Simulation summary

Q: What does SevenNet-0 (machine-learned potential) give for Pt3Al in Pmmn?
A: The V/N is 15.3 Å3/atom.

Q: What does SevenNet-l3i5 (machine-learned potential) give for monoclinic Ni-Pd-Pt-Ga compound Ni3PdPt4Ga4 in Cm?
A: The V/N is 14.2 Å3/atom.

Task: estimate the DFT (PBEsol) result for monoclinic WMoP2As2 in Cm.
Answer: V/N 15.5 Å3/atom

Q: What does SevenNet-l3i5 (machine-learned potential) give for monoclinic barium strontium indium oxide (BaSrIn4O8) in Pm (at a pressure of 12 GPa)?
A: The V/N is 14.4 Å3/atom.

Q: What does r2SCAN meta-GGA give for Au in Fm-3m (+0.75% biaxial strain in the (111) plane)?
A: The V/N is 17.6 Å3/atom.
Measurements on unstrained Au (Fm-3m) find a volume of 16.88 Å³/atom (293 K, diffraction).

Task: estimate the r2SCAN meta-GGA result for monoclinic cerium yttrium rhodium phosphide (CeY3Rh4P4) in C2.
Answer: V/N 18.6 Å3/atom

Q: What does HSE06 hybrid DFT give for Zr4Ti4ZnAg3 in I4mm?
A: The V/N is 19.0 Å3/atom.

Q: What does r2SCAN+D3(BJ) give for tetragonal magnesium gold fluoride (MgAu2F12) in P-4m2 (at a pressure of 1 GPa)?
A: The V/N is 14.5 Å3/atom.

Q: What does DFT (PBEsol) give for tetragonal magnesium tin oxide (Mg2SnO4) in I-42d?
A: The V/N is 13.2 Å3/atom.

Task: estimate the HSE06 hybrid DFT result for tetragonal ordered Rb0.5K0.5P3 in I422.
Answer: V/N 33.7 Å3/atom

Q: What does PET-OMAD-S (machine-learned potential) give for monoclinic vanadium molybdenum niobium oxide (VMo2NbO8) in P2/m?
A: The V/N is 10.7 Å3/atom.

Task: estimate the DFT (PBEsol) result for Sc6BC in P2/m (-0.8% biaxial strain in the (001) plane).
Answer: V/N 19.5 Å3/atom

Q: What does r2SCAN meta-GGA give for Mg3GeS2Se2 in Cmmm?
A: The V/N is 19.7 Å3/atom.

Task: estimate the mBEEF result for orthorhombic In2Al2PAs3 in Cmm2 (-1.5% (001) biaxial strain).
Answer: V/N 24.4 Å3/atom

Task: estimate the rev-vdW-DF2 result for AsCu3 in Pm-3m.
Answer: V/N 13.0 Å3/atom
In experiments on AsCu3 (P-3c1), the volume is 13.48 Å³/atom (diffraction).

Task: estimate the DFT (PBEsol) result for ScInAl2N4 in Cmmm (at 6 GPa).
Answer: V/N 10.1 Å3/atom

Q: What does PET-OMAD-S (machine-learned potential) give for monoclinic Sn4Si7C in Pm?
A: The V/N is 22.0 Å3/atom.

Q: What does optPBE-vdW give for hexagonal La-Co-Au-In compound La12CoAuIn4 in P-62m?
A: The V/N is 31.8 Å3/atom.

Q: What does CHGNet 0.3.0+D3(BJ) (machine-learned potential) give for rhombohedral C4Cl3CoO4Si in R3?
A: The V/N is 18.8 Å3/atom.

Task: estimate the MACE-MPA-0+D3(BJ) (machine-learned potential) result for epsilon-InSe in P-6m2 (+2.4% [11-20] uniaxial strain).
Answer: V/N 30.5 Å3/atom

Q: What does MACE-MPA-0+D3(BJ) (machine-learned potential) give for orthorhombic MnO3Cl in Cmc21 (at a pressure of 6 GPa)?
A: The V/N is 15.4 Å3/atom.

Task: estimate the MACE-MPA-0 (machine-learned potential) result for orthorhombic Nb-Mo-Pd compound Nb6MoPd in Cmmm (at a pressure of 12 GPa).
Answer: V/N 16.6 Å3/atom

Task: estimate the PBEsol+D3(BJ) result for Cd3Hg5Te8 in R3m.
Answer: V/N 33.5 Å3/atom

Q: What does r2SCAN meta-GGA give for La2Cu3Sn6 in I4mm?
A: The V/N is 24.0 Å3/atom.

Q: What does PET-MAD-S 1.6 (machine-learned potential) give for hexagonal titanium zirconium ruthenium nitride (Ti2ZrRuN4) in P-6m2 (at a pressure of 6 GPa)?
A: The V/N is 10.2 Å3/atom.

Q: What does DFT (PBEsol) give for tetragonal Mn-Cu-Zn compound MnCu3Zn4 in P4/mmm?
A: The V/N is 12.4 Å3/atom.

Q: What does SevenNet-l3i5 (machine-learned potential) give for monoclinic Rh-Co-Ni compound Rh3Co4Ni in Pm?
A: The V/N is 12.2 Å3/atom.

Task: estimate the DFT-LDA result for RuCu3Al3 in R3m.
Answer: V/N 12.9 Å3/atom

Task: estimate the PET-OMat-S (machine-learned potential) result for tetragonal cesium tin bromide (CsSnBr3) in P4/mbm (+1.5% (001) biaxial strain).
Answer: V/N 41.6 Å3/atom

Task: estimate the HSE06 hybrid DFT result for cubic Mg4SiGeO8 in F-43m (-0.75% (001) biaxial strain).
Answer: V/N 9.6 Å3/atom

Q: What does DFT-LDA give for NbIr2Co in P4/mmm?
A: The V/N is 13.5 Å3/atom.

Task: estimate the HSE06 hybrid DFT result for triclinic Sr4As2ClBr in P-1.
Answer: V/N 31.9 Å3/atom